First-principles data

Compound & Symmetry & System & experimental value & Method & Ionization potential [eV] \\
\hline
indium phosphide (110) surface & - & 10.3 Å film & ionisation energy = 5.85 eV ((110) face, photoemission) & LDA & 5.33 \\
Zn2STe & R3m & (11-20) surface, 6.1 Å film & - & WC & 5.52 \\